Computed values

## Ge16Hf15Pb in Cm
r²SCAN results
ρ_calc: 11.27 g/cm³
decomposition energy (negative if stable): 101 meV/atom
cohesive energy (E_coh): 5.56 eV atom⁻¹
density of states at the Fermi level: 0.31 per eV per atom

## C2Cr2V in Cmcm, (131) facet
r²SCAN results
workfunction: 4.3 eV

## Sr26InO27 in Fm-3m
r2SCAN0 results
ρ_calc: 5.15 g/cm³
decomposition energy (negative if stable): 35 meV/atom

## Bi8Ni8Pr7Sc in F-43m
HSE results
atomic volume: 24 Å3/atom

## orthorhombic calcium zirconium trioxide
r2SCAN+rVV10 results
atomic volume: 13 Å3/atom
experiment: volume = 12.87 Å³/atom (diffraction)

## CrNbTe5 in P21/m
r2SCAN+rVV10 results
interlayer slip barrier per unit area: 3.57 meV/Å^2
barrier height for layer gliding (at the higher-barrier gap where there are two): 3.57 meV/Å^2

## Co4Fe7Ga in P4/mmm, (113) facet
r²SCAN results
surface energy γ: 2.5 J/m2

## HfSeTa in P4/nmm
r²SCAN results
shear modulus: 41 GPa
elastic modulus (E): 100 GPa

## TaWSi4 in P4/mmm, (102) surface
r²SCAN results
surface energy γ: 2.3 J/m2

## AlMn4V3 in Pmmm, (001) facet
r²SCAN results
surface energy γ: 2.0 J/m2

## In2LaNi2 in C2/m
r2SCAN+rVV10 results
ΔE_f: -0.4 eV atom⁻¹

## CsCl-type zirconium cobalt, (210) facet
r²SCAN results
workfunction: 3.8 eV